compound & symmetry & system & method & remark & result & experiment \\
\hline
tetragonal La2PdO2 & #139 & Gd dopant on a La site, 1 in 10 & PBEsol & - & net spin magnetisation per cell 7 μ_B; highest spin moment of any atom 6.843 μ_B & - \\
monoclinic ordered W0.5Mo0.5S2 & #7 & 2D sheet, 1 layer & PET-MAD-S 1.6+D3(BJ) (machine-learned potential) & - & cleavage energy E_cl 0.49 J/m2 & - \\
tetragonal La2Ir3CoSi4 & #115 & neutral antisite Si on the Ir sublattice (site 1 of 3), 30-atom cell & r²SCAN+rVV10 & - & DOS within ~0.4 eV of E_F 0.424 states/eV per atom & - \\
orthorhombic CaAg2GeS4 & #23 & (100) slab, 10.2 Å film & r²SCAN & - & specific surface energy 0.29 J/m2 & - \\
monoclinic MnZn2O3 & #9 & neutral H at an interstitial site, 36-atom cell & AK13 & doubtful & net spin magnetisation per cell 0.038 μ_B; highest spin moment of any atom 4.501 μ_B & - \\
Pd2InGa & P63/mmc & (10-10) surface, 10.8 Å film & PET-OMAD-S (machine-learned potential) & - & specific surface energy 1.63 J/m2 & - \\
BaBS3 & P1 & Sr substituting for Ba (10-fold site), 1 in 6 & r²SCAN & - & a 4.387 Å; unit-cell edge length b 6.717 Å; c-axis length 9.366 Å; average nearest-neighbor distance at the 10-coordinate dopant site 3.218 Å; ΔV/V (per-atom volumes) -1.719 % & - \\
hexagonal LaIr & #194 & (10-10) slab, 7.7 Å film & r²SCAN & - & work function 2.02 eV & - \\
MoPt6Ni5 & - & (001) film, about 11 Å thick ({110} on the underlying tetragonal axes), with Pd for the outermost Ni & PBEsol & - & magnetization M 0.14 μ_B/atom & - \\
rhombohedral CuBiS2 & #166 & (11-20) slab, 10.4 Å film & PBEsol & - & specific surface energy 0.35 J/m2 & - \\
rhombohedral IrPd3As8 & #148 & (0001) slab, 3.5 Å film & HSE06 & doubtful: the cells may differ in a second way, such as a distortion that only some of them made, so their differences needn't come from the stated change & work function 4.96 eV & - \\
PdAl2 & - & (110) thin film, about 15 Å thick, with Cd for the outermost Al & PBEsol & doubtful & DOS within ~0.2 eV of E_F 0.420 states/eV per atom & - \\
rhombohedral Sc3CF3 & #148 & 2D sheet, 1 layer & r²SCAN+D3(BJ)-ATM & - & DOS within ~0.2 eV of E_F 0.409 states/eV per atom & - \\
MgSiPAs & Cc & (010) surface, 4.1 Å film & HISS & - & calculated E_g 2.17 eV & - \\
tetragonal Mg2Ge & #129 & Pb dopant on a Mg site (12-fold site), 1 in 16 & LDA & doubtful: it includes the strain energy of another functional's geometry & energy of substitution 1.17 eV & - \\
monoclinic ordered Ga0.25Al0.75N & #9 & As dopant on a N site (site 4 of 4), 1 in 16 & LDA & - & calculated largest spacing between adjacent energy levels near the Fermi level 0.832 eV; calculated E_gap (HOMO-LUMO) 0.832 eV & Ga0.25Al0.75N (alloy, wurtzite, P63mc): band gap = 5.25 eV (film, 300 K, deep-UV photoluminescence) \\
monoclinic Ag3SbTe4 & #12 & Po dopant on a Te site (next to 4 Ag and 2 Sb), 1 in 12 & PBEsol & - & energy of substitution 0.21 eV & - \\
cubic Fr2NaAlCl6 & #225 & - & PET-MAD-S 1.6 (machine-learned potential) & - & cell volume per atom 27.9 Å3/atom & - \\
Ga4Al2PBi3Sb2 & P1 & - & r²SCAN & - & mixing energy relative to Ga4Al2PSb5 and Ga4Al2PBi5 in the R3 structure -2.901 meV per atom & - \\
trigonal Nb3PtS8 & #164 & - & HSE06+D3(BJ) & - & elastic constant C33 57.88 GPa; elastic constant C44 24.13 GPa; max. Γ phonon freq. (computed cell) 405.8 1/cm; Hill-averaged Poisson ratio 0.246 & - \\
tetragonal YbRh2Si2 & #139 & Fe dopant on a Rh site, 1 in 10 & r²SCAN & - & a 4.036 Å; c-axis length 9.872 Å; average nearest-neighbor distance at the 4-coordinate dopant site 2.285 Å; ΔV/V (per-atom volumes) -0.969 % & - \\
monoclinic Ag2GaS3 & #9 & (010) slab, 12.0 Å film & HISS & - & work function 6.82 eV & - \\
tetragonal Fe7Ir & #139 & (100) slab, 4.0 Å film & r²SCAN & - & magnetization M 2.68 μ_B/atom & - \\
WRhNi6 & I4/mmm & - & SevenNet-l3i5 (machine-learned potential) & - & lowest zone-center optical phonon frequency (negative if imaginary) 93.08 1/cm & - \\
YAl3O6 & - & (100) film, about 10 Å thick (on the ordered crystal's own axes) & LDA & - & ionization energy 5.56 eV & - \\
CsCl-type CoSi & Pm-3m & Pd substituting for Co, 1 in 16 & r²SCAN+rVV10 & doubtful & net spin magnetisation per cell 12.81 μ_B & - \\
rhombohedral TiTaZnC & #160 & (11-20) slab, 4.6 Å film & SevenNet-0 (machine-learned potential) & - & specific surface energy 2.12 J/m2 & - \\
tetragonal SrCa2Au & #99 & - & PET-MAD-S 1.6 (machine-learned potential) & - & ΔE_f -0.41 eV per atom & - \\
hexagonal MoNi3 & #194 & Co dopant on a Mo site, 1 in 6 & AM05 & doubtful: it includes the strain energy of another functional's geometry & energy of substitution 0.15 eV & - \\
Hf2MnRh & - & (110) film, about 9 Å thick, with Fe for the outermost Mn & PBEsol & - & magnetization M 0.09 μ_B/atom & - \\
MnFe2Ga & Fm-3m & - & r²SCAN & not the ground state & DOS within ~0.2 eV of E_F 1.139 states/eV per atom; average band velocity magnitude at E_F 1.870 10⁵ m/s; spin polarization near E_F -41.20 %; highest spin moment of any atom 2.316 μ_B & - \\
Pb2SSe & Fmmm & - & r²SCAN+rVV10 & doubtful: it includes the strain energy of another functional's geometry & ΔE_f -0.71 eV per atom & - \\